DFT results

[PET-OMATPES (a learned potential that was trained on r2SCAN), at its own relaxed structure and not DFT's] ilmenite-type MgTiO3: ΔHf = -3.2 eV per atom; vs measured: formation enthalpy -1570 kJ/mol, or -3.26 eV/atom (298 K, Kubaschewski's thermochemical tables)
[HSE] L10 FePt: θ_Debye = 338 K; vs measured: FePt (L1_0, P4/mmm): Debye temperature 340 K (correlated Debye model)
[rev-vdW-DF2] chalcopyrite CdSnAs2 (I-42d): bulk modulus B = 50 GPa
[r2SCANh] marcasite-type OsSb2: ΔHf = -0.1 eV per atom; vs measured: formation enthalpy -22.2 kJ/mol (powder, high-temperature direct synthesis calorimetry)
[OFR2] demicheleite-(Br) (BiSBr): mean atomic volume = 27 Å³ per atom; vs measured: volume 26.00 Å³/atom (diffraction)
[r2SCAN+D4] Ba2B10O17 (No. 2): lattice parameter along the a axis = 6.706 Å, cell length b = 9.826 Å, unit cell dimension c = 9.972 Å, interaxial angle alpha = 77.04 °, ∠(a, c) = 83.38 °, unit-cell parameter γ = 73.56 °
[PBE+U] beta-MnS: lattice parameter along the a axis = 5.694 Å; vs measured: a = 5.6 Å (zincblende, 298 K, red form)
[revTPSS] cubic perovskite KNiF3: shear modulus (isotropic average) = 42.7 GPa, polycrystalline elastic modulus E = 109 GPa, isotropic Poisson ratio ν = 0.278, C11 = 159 GPa, C12 = 43.3 GPa, C13 = 43.3 GPa; vs measured: shear modulus 45.6 GPa (cubic perovskite, 298 K, Hill average of measured single-crystal elastic constants, ultrasonic pulse), Poisson's ratio 0.273 (cubic perovskite, 298 K, Hill average of measured single-crystal elastic constants, ultrasonic pulse)
[G0W0 from r2SCAN with spin-orbit coupling] calcite-type FeBO3, on the r2SCAN+U structure: calculated Eg = 3.3 eV
[BLYP] cohenite (Fe3C): lattice parameter along the a axis = 5.080 Å, cell length b = 6.834 Å, unit cell dimension c = 4.579 Å; vs measured: a = 5.09 Å (oP16, on the paper's own axes)
[PET-OMATPES (a learned potential that was trained on r2SCAN), at its own relaxed structure and not DFT's] C15 YIr2 (Fd-3m): ΔHf = -0.9 eV per atom; vs measured: formation enthalpy -178 kJ/mol (give or take 0.029, by direct-synthesis calorimetry)
[optB88-vdW] monoclinic Ga2Se3: calculated smallest direct band-gap energy Eg,dir = 0.89 eV; vs measured: band gap 1.98 eV (β, 300 K, electrical)